DFT results

carbon disulphide (CS2) (P42/mnm) by optB88-vdW (remark: without LO-TO splitting) -> highest Γ-point phonon frequency 1480 cm-1 [measured: CS2 (Cmce): highest zone-centre phonon = 1530 cm⁻¹ (ATR infrared)]
Fe-Al compound FeAl2 (Fddd) by DFT-PBEsol -> average volume per atom 12.6 Å^3/atom